First-principles data

Q: What does Vashishta (force field) give for 2H-carborundum (space group #186) (+1.2% strain applied along the [0001] axis)?
A: The volume per atom is 10 Å3/atom.
As measured, unstrained SiC (P63mc) has a volume of 10.34 Å³/atom (diffraction).

Task: estimate the LDA result for ThCr2Si2-type Co2ScSi2.
Answer: volume per atom 13 Å3/atom

Q: What does r2SCAN+SOC give for tetragonal NbSiC (space group #129)?
A: The volume per atom is 12 Å3/atom.

Task: estimate the rSCAN result for cubic trilithium phosphide (space group #225).
Answer: volume per atom 13 Å3/atom
In experiments on Li3P (P63/mmc), the volume is 14.63 Å³/atom (167 K, diffraction).

Task: estimate the MACE-MPA-0 (machine-learned potential) result for tetragonal AlCoRhTi (space group #99).
Answer: volume per atom 13 Å3/atom

Q: What does PET-OMAD-S (machine-learned potential) give for rock-salt SrO (space group Fm-3m) (+0.75% biaxial strain in the (001) plane)?
A: The volume per atom is 17 Å3/atom.
Experimentally, unstrained SrO (Fm-3m) has a volume of 14.99 Å³/atom (diffraction).

Task: estimate the PBEsol result for hexagonal mercuric sulfide (space group #194).
Answer: volume per atom 21 Å3/atom
As measured, HgS (F-43m) has a volume of 25.05 Å³/atom (diffraction).

Task: estimate the PBE result for cubic Na4HCl3 (space group #221).
Answer: volume per atom 22 Å3/atom

Q: What does LDA give for tetragonal GaBAs2 (space group #115) (-2.4% (001) biaxial strain)?
A: The volume per atom is 17 Å3/atom.

Task: estimate the PBE result for tetragonal Ni2LaP2 (space group #139).
Answer: volume per atom 16 Å3/atom
When Ni2LaP2 (I4/mmm) is measured, the volume is 15.47 Å³/atom (diffraction).

Q: What does PBE+D3(BJ) give for rhombohedral cadmium(II) chloride (space group #166)?
A: The volume per atom is 25 Å3/atom.
Experimentally, CdCl2 (R-3m) has a volume of 24.94 Å³/atom (diffraction).

Task: estimate the LDA result for tetragonal AlNaSi (space group #129) (under 6 GPa pressure).
Answer: volume per atom 18 Å3/atom
As measured, AlNaSi (P4/nmm) at ambient pressure has a volume of 21.03 Å³/atom (diffraction).

Q: What does vdW-DF-C09 give for indium(III) phosphide (+0.75% (001) biaxial strain)?
A: The volume per atom is 26 Å3/atom.
In experiments on unstrained InP (F-43m), the volume is 25.41 Å³/atom (diffraction).

Q: What does PBEsol give for AuAg2Sn (space group P-3m1)?
A: The volume per atom is 19 Å3/atom.

Task: estimate the PET-OMAD-S (machine-learned potential) result for cubic metallic lithium (space group #229).
Answer: volume per atom 20 Å3/atom
As measured, it has a volume of 21.61 Å³/atom (293 K, diffraction).

Task: estimate the PET-OMat-S (machine-learned potential) result for rhombohedral AlBN2 (space group #160) (+3% (0001) biaxial strain).
Answer: volume per atom 9 Å3/atom